CsCl-type CaHg: theory against experiment

### Formation energy
| source | value | notes |
|---|---|---|
| expt. | -114 kJ/mol, or -0.589 eV/atom | formation enthalpy, 298 K, Knudsen effusion mass spectrometry |
| MACE-MPA-0 (machine-learned potential) | -0.554 eV/atom | calculated |
| RPBE | -0.392 eV/atom | calculated |
| PBE+D3 | -0.566 eV/atom | calculated |
| the RPA on formation and cohesion (on r2SCAN's orbitals) | -0.54 eV/atom | calculated |
| r2SCAN | -0.604 eV/atom | calculated |
| revTPSS | -0.577 eV/atom | calculated |
| SevenNet-l3i5 (machine-learned potential) | -0.561 eV/atom | calculated |
| r2SCAN+rVV10 | -0.615 eV/atom | calculated |
| PBE | -0.567 eV/atom | calculated |
| PET-OMAD-S (machine-learned potential) | -0.618 eV/atom | calculated |
| PBEsol | -0.617 eV/atom | calculated |
| revPBE | -0.576 eV/atom | calculated |
| optB88-vdW | -0.602 eV/atom | calculated |
| LDA | -0.684 eV/atom | calculated |

### Lattice constant a
| source | value | notes |
|---|---|---|
| expt. | 3.758 Å | CsCl type |
| expt. | 3.759 Å | CsCl type |
| r2SCAN | 3.759 Å | calculated |
| PBE | 3.801 Å | calculated |
| PBEsol | 3.721 Å | calculated |

### Superconducting temperature
| source | value | notes |
|---|---|---|
| expt. | 1.6 K | B2 (CsCl type) |
| PBEsol+SOC, by McMillan's formula | 0.16 K | calculated |
| PBEsol+SOC | 0.14 K | calculated |
| r2SCAN | 0 K | calculated |
| PBEsol+SOC, by Allen and Dynes formula | 0.16 K | calculated |

### Band gap
| source | value | notes |
|---|---|---|
| expt. | 0 eV | B2 (CsCl type), a metal, no gap |
| PBEsol | 0.00 eV | calculated |
| MS2 | 0.00 eV | calculated |
| PBE | 0.00 eV | calculated |
| r2SCAN | 0.00 eV | calculated |
| RPBE | 0.00 eV | calculated |
| LDA | 0.00 eV | calculated |
| PBE+D3 | 0.00 eV | calculated |
| r2SCAN+rVV10 | 0.00 eV | calculated |
| revTPSS | 0.00 eV | calculated |
| revPBE | 0.00 eV | calculated |
| WC | 0.00 eV | calculated |
| optB88-vdW | 0.00 eV | calculated |
| HSE06 | 0.00 eV | calculated |
| v2-sregTM | 0.00 eV | calculated |

### Melting point
| source | value | notes |
|---|---|---|
| expt. | 1234 K | polycrystal, thermal analysis |
| PBEsol | 1194 K | calculated |